r2SCAN gives Hf2Li3Mg2NO6 (C2/m) a bulk modulus B0 of 128 GPa. r2SCAN predicts that As6Mn11Pb2 (P-3m1) has a bulk modulus B0 of 59 GPa. r2SCAN gives AlCMn2 (R-3m) a bulk modulus B0 of 166 GPa. r2SCAN gives N4O3Si3Y2 (P-421m) a bulk modulus B0 of 171 GPa. r2SCAN gives AlB2IrPt4Sc2 (P4/mbm) a bulk modulus B0 of 220 GPa. r2SCAN predicts that IO4SbY4 (C2/m) has a bulk modulus B0 of 80 GPa. r2SCAN predicts that V2CN (P63/mmc) has a bulk modulus B0 of 327 GPa. r2SCAN predicts that CeO4Th (R-3m) has a bulk modulus B0 of 194 GPa. r2SCAN predicts that AlIrMn4 (Amm2) has a bulk modulus B0 of 119 GPa. r2SCAN gives AsBaCo2P (I4mm) a bulk modulus B0 of 83 GPa. r2SCAN predicts that AlAu5Cu2 (Pbam) has a bulk modulus B0 of 152 GPa. r²SCAN+U predicts that CuInMnO4 (P2/m) has a bulk modulus B0 of 159 GPa. r2SCAN predicts that N2Nb2Zr (P63/mmc) has a bulk modulus B0 of 259 GPa. r2SCAN gives CoGeSc (P-62m) a bulk modulus B0 of 117 GPa. r²SCAN+rVV10 gives ordered Mg0.5Hg0.5Te (I-42d) a bulk modulus B0 of 41 GPa. r2SCAN gives Mn3Cu4Te (Amm2) a bulk modulus B0 of 93 GPa. Experimentally, O2Zr (P21/c) has a bulk modulus of 187 GPa (single crystal, average of single-crystal elastic constants from Brillouin scattering). r2SCAN predicts that O2Zr (I4/mmm) has a bulk modulus B0 of 173 GPa. PBEsol predicts that TiCrPt4 (Pmmm) has a bulk modulus B0 of 244 GPa. r²SCAN+rVV10 predicts that BiPb3Se3Y (Pm-3m) has a bulk modulus B0 of 56 GPa. r2SCAN gives Co8B (Fm-3m) a bulk modulus B0 of 219 GPa. PBEsol gives Zr2Fe3Si (P63/mmc) a bulk modulus B0 of 183 GPa. r2SCAN gives Fe4MoTi3 (Im-3m) a bulk modulus B0 of 129 GPa. r²SCAN+U+rVV10 gives Nb2O6Ti (P42/mnm) a bulk modulus B0 of 252 GPa. r²SCAN+U predicts that CdCu2O4 (Fd-3m) has a bulk modulus B0 of 164 GPa. PBEsol predicts that Co8Ge (I4/mmm) has a bulk modulus B0 of 228 GPa. r2SCAN predicts that Ti8Cr4InSn3 (P-43m) has a bulk modulus B0 of 106 GPa. In experiments on Fe2O3 (hematite, R-3c), the bulk modulus is 202.7 GPa (polycrystal, 298 K, isothermal, ultrasonic interferometry). r²SCAN+U predicts that Fe2O3 (C2/m) has a bulk modulus B0 of 173 GPa. r2SCAN predicts that Co2S4Ti (P-3m1) has a bulk modulus B0 of 32 GPa. r²SCAN+U gives FeGa2MnO12Rh4 (P1) a bulk modulus B0 of 231 GPa. r2SCAN gives Co3Ni4Cu (P4/mmm) a bulk modulus B0 of 214 GPa. r2SCAN predicts that BFe2Ir3 (P63/mmc) has a bulk modulus B0 of 267 GPa. r²SCAN+U gives O9SiV4 (Pc) a bulk modulus B0 of 124 GPa.